r2SCAN+U predicts that praseodymium orthoferrite (PrFeO3) (remark: 4f levels left out) has a theoretical min. direct gap of 2.71 eV. As measured, it has a smallest direct gap of 2.08 eV (powder, diffuse reflectance).
r2SCAN meta-GGA predicts that triclinic NaLiTi2H2F12 [P1, No. 1] has a D_calc of 2.55 g/cm³, a signed distance to the hull of all other phases (positive above) of 41 meV atom⁻¹ and an atomization energy per atom of 4.60 eV/atom.